SnSi4C3Ge2 (No. 44)
functional: r²SCAN+rVV10
lattice parameter a: 3.116 Å
b: 3.226 Å
unit-cell edge length c: 31.79 Å
crystal density: 4.285 g/cm^3
average nearest-neighbor distance ⟨dNN⟩: 2.025 Å
mean interlayer d-spacing: 15.89 Å

chromium(III) selenide (Cr2Se3) (No. 163), Ni_Cr center (site 2 of 3), 1 out of 16
functional: PBEsol
remark: doubtful
lattice parameter a: 6.205 Å
unit-cell edge length c: 11.33 Å
average distance from the impurity site to the 6 nearest atoms: 2.470 Å
volume change per atom: -2.129 %

Y4OsBr4 (No. 15), Re_Os center, 1 out of 4
functional: r2SCAN
lattice parameter a: 12.65 Å
b: 12.50 Å
unit-cell edge length c: 6.602 Å
average distance from the impurity site to the 10 nearest atoms: 2.987 Å
volume change per atom: 0.232 %

FePt2Ga (No. 139)
functional: r2SCAN
lattice parameter a: 3.926 Å
unit-cell edge length c: 7.398 Å

Ba2CaPt7Al2 (No. 166)
functional: r2SCAN
lattice parameter a: 5.625 Å
unit-cell edge length c: 25.89 Å

Ti4SiN2 (No. 63)
functional: r2SCAN
lattice parameter a: 3.149 Å
b: 10.13 Å
unit-cell edge length c: 10.61 Å
crystal density: 4.861 g/cm^3
average nearest-neighbor distance ⟨dNN⟩: 2.137 Å
average distance between N and its 6 nearest neighbours: 2.113 Å

Cu2HgSiSSe3 (No. 8), In_Hg center, dopant: In, 12.5%
functional: r2SCAN
lattice parameter a: 8.071 Å
b: 8.091 Å
unit-cell edge length c: 6.650 Å
average distance from the impurity site to the 4 nearest atoms: 2.653 Å
volume change per atom: 0.408 %

Nb4Pt5Sn5 (No. 1), Ni_Pt center (7-fold site), 1 out of 10
functional: r2SCAN
lattice parameter a: 6.219 Å
b: 7.577 Å
unit-cell edge length c: 7.609 Å
average distance from the impurity site to the 7 nearest atoms: 2.573 Å
volume change per atom: -1.355 %

InGaAl4As6 (No. 8)
functional: r2SCAN
lattice parameter a: 7.026 Å
b: 12.20 Å
unit-cell edge length c: 4.065 Å
crystal density: 4.336 g/cm^3
average nearest-neighbor distance ⟨dNN⟩: 2.465 Å
average distance between In and its 4 nearest neighbours: 2.615 Å

zinc silicate-II, Be_Zn center, 1 out of 8
functional: HSE06
lattice parameter a: 6.909 Å
unit-cell edge length c: 6.421 Å
average distance from the impurity site to the 4 nearest atoms: 1.690 Å
volume change per atom: -4.193 %

Pb2SeTe (No. 6), Bi_Te center (site 3 of 3), 1 out of 6
functional: r2SCAN
lattice parameter a: 6.417 Å
b: 6.339 Å
unit-cell edge length c: 10.07 Å

frankdicksonite (barium fluoride)
functional: HSE06
lattice parameter a: 6.207 Å
crystal density: 4.869 g/cm^3
average nearest-neighbor distance ⟨dNN⟩: 2.688 Å
minimum atomic pair distance r_min: 2.688 Å
experiment: a = 6.2 Å, density 4.85 g/cm³ (single crystal)

K4H3F (No. 221), O_F center, 1 out of 4
functional: r2SCAN
lattice parameter a: 5.539 Å
average distance from the impurity site to the 6 nearest atoms: 2.766 Å
volume change per atom: 0.374 %

Sc8CdGa23 (No. 123)
functional: r2SCAN
lattice parameter a: 8.186 Å
unit-cell edge length c: 8.156 Å

1T-vanadium disulfide, Br_S center, 1 out of 18
functional: rVV10
lattice parameter a: 3.268 Å
unit-cell edge length c: 5.856 Å
average distance from the impurity site to the 3 nearest atoms: 2.672 Å
volume change per atom: 2.236 %

Y2Sc2BBr5 (No. 12)
functional: r2SCAN
lattice parameter a: 17.33 Å
b: 3.810 Å
unit-cell edge length c: 8.123 Å